Computed values

DFT-r2SCAN gives a neutral Hf vacancy (V_Hf) (site 1 of 3) in Hf₂TiN₂O₃ (space group #38) (48-site supercell, all Δμ = 0 relative to the elemental phases) (remark: doubtful: two programs disagree under PBEsol) a formation energy E_f of 13.27 eV.

DFT-r2SCAN gives CaAg₂GeS₄ (space group #23) a harmonic mean of the directional hole effective masses of 0.408 m_0.

HSE06+D3(BJ) predicts that Sc₂Bi₃SbTe₉ (space group #1) has a theoretical widest DOS gap near the Fermi level EF of 1.349 eV and a theoretical energy gap between occupied and unoccupied states of 1.349 eV.

DFT-PBEsol predicts that a neutral Zn-on-Cd antisite in CdZn3Te4 (space group P1) (32-atom cell, from the pure elements) has a formation energy E_f of -0.08 eV.

DFT (LDA) predicts that URhGa₅ (space group #123) has a D(E) averaged from about 0.4 eV below to about 0.4 eV above EF of 0.883 states/eV per atom.

DFT-PBEsol gives Cd₅S₂Se₃ (space group #8) a formation energy of -0.58 eV per atom.

DFT-r2SCAN gives a (100) film of VGeSb (about 7 Å thick (on the ordered crystal's own axes)) a work function of 4.36 eV.

DFT-r2SCAN predicts that BaCuBiTe3 (space group P-1) has a unit-cell edge length a of 4.461 Å, a unit cell dimension b of 9.639 Å and a lattice constant c of 9.783 Å.

DFT-HSE06 predicts that the YNiZn₃(001) surface (space group #11) (13.0 Å thick) has a D(E) averaged from about 0.2 eV below to about 0.2 eV above EF of 0.522 states/eV per atom.

DFT-PBEsol gives the Zr₄NiGa(100) surface (space group #97) (6.7 Å thick) a work function of 3.34 eV.

DFT-PBEsol gives Mg at the Mn position (Mg_Mn) in MnNiF₆ (space group #148) (1 out of 4) a total spin magnetic moment of the cell of 15 μB and a largest atomic spin magnetic moment of 2.610 μB.

Experimentally, undoped Cu2HgSnS4 (I-42m) has a band gap of 0.83 eV (powder, UV/Vis/NIR diffuse reflectance). vdW-DF-C09 gives Cd substituting for Cu in Cu2HgSnS4 (space group I-42m) (12.5% Cd) a theoretical widest DOS gap near the Fermi level EF of 0.272 eV and a theoretical energy gap between occupied and unoccupied states of 0.000 eV.

DFT-r2SCAN gives Nb at the Sc position (Nb_Sc) in rock-salt ScS (1 out of 16) a D(E) averaged from about 0.4 eV below to about 0.4 eV above EF of 0.563 states/eV per atom.

DFT-r2SCAN predicts that Nb₅Pt (space group #65) has a theoretical band gap Eg of 0.00 eV.

SG4 predicts that a neutral N vacancy (V_N) (site 2 of 3) in Zr₃Nb₂MoN₆ (space group #187) (48-site supercell, all Δμ = 0 relative to the elemental phases) (remark: doubtful: it includes the strain energy of another functional's geometry) has a formation energy E_f of 3.21 eV.

LAK gives Rb₂TeBrCl₃I₂ (space group #8) (remark: doubtful) an average electron effective mass of 0.58 m_0.

DFT-HSE06 predicts that the (101) surface of Ca4InSb (space group P4/mmm) (12.9 Å film) (remark: doubtful: this k-mesh is coarse for a metal) has an E_vac − E_CBM of 2.26 eV.

DFT-PBEsol gives the (110) surface of Y2ScAg (space group P4/mmm) (7.4 Å film) a D(E) averaged from about 0.2 eV below to about 0.2 eV above EF of 1.474 states/eV per atom.

HISS predicts that Ni₂AgCuIn₈ (space group #89) has a theoretical band gap Eg of 0.00 eV.

DFT-HSE06 gives the (110) surface of Pt2Pd (space group I4/mmm) (5.9 Å film) a work function of 5.50 eV.

DFT-PBEsol gives neutral antisite Ge on the Ca sublattice (Ge_Ca) in Ca₂RuNiGe₂ (space group #115) (24-site supercell, all Δμ = 0 relative to the elemental phases) a formation energy E_f of 1.34 eV.

DFT-PBEsol gives the SrCuRhSb₂(100) surface (space group #129) (4.5 Å thick) an E_surf of 0.69 J/m2.

DFT-PBEsol predicts that MgTl₂SiSe₄ (space group #121) has a Debye temperature from elastic wave velocities of 163.0 K.

DFT-PBEsol predicts that a neutral H interstitial in Fr2PdH6 (space group Fm-3m) (36-atom cell) has a total spin magnetic moment of the cell of 1 μB.